At the r²SCAN+U level, rhombohedral lanthanum orthoferrite shows a volume of 12.2 Å³ per atom. As measured, LaFeO3 (Pnma) has a volume of 12.11 Å³/atom (diffraction). At the HSE level, CaSeO4 (I41/a) shows a volume of 12.5 Å³ per atom. According to r²SCAN, C2N2PtZn (Cmcm) has a volume of 15.9 Å³ per atom. At the r²SCAN+rVV10 level, BI2La2N (Cm) shows a volume of 28.9 Å³ per atom.